rutile SnO2 in P42/mnm by DFT-PBEsol -> shear modulus (Hill average) 88.24 GPa, Young's modulus (Hill average) 229.6 GPa, elastic constant C11 230.4 GPa, elastic constant C12 162.9 GPa, elastic constant C13 144.1 GPa; vs expt.: shear modulus = 101.67 GPa (rutile, 298 K, Hill average from single-crystal constants, ultrasonic pulse), Young's modulus = 263 GPa (298 K), C11 = 262 GPa (single crystal, ultrasonic pulse superposition), C12 = 177 GPa (single crystal, ultrasonic pulse superposition), C13 = 155.5 GPa (single crystal)
TiSiC2 in R3m by DFT (LDA) -> hole mass (harmonic mean over directions) 1.370 m_e
LuScInN3 in I4mm by PET-MAD-S 1.6 (machine-learned potential) -> bulk modulus 179 GPa
geversite (PtSb2) by PET-OMAD-S (machine-learned potential) -> volume 22.5 Å³/atom; vs expt.: volume = 22.28 Å³/atom (diffraction)
NbTa2N3 in P-6m2 by DFT-PBEsol -> bulk modulus 355 GPa
B1 TiC by DFT (r2SCAN) -> density of states within about 0.2 eV of the Fermi level 0.129 states/eV per atom, Drude plasma energy (mean over directions) 3.819 eV, resistivity times mean free path, ρλ (mean over directions) 23.34 10⁻¹⁶ Ω m²
Li3As in P6_3/mmc by PET-OMAD-S (machine-learned potential) (remark: without LO-TO splitting) -> top optical phonon 458 cm-1
MoHfSi in P3m1 by DFT-PBEsol -> bulk modulus 156 GPa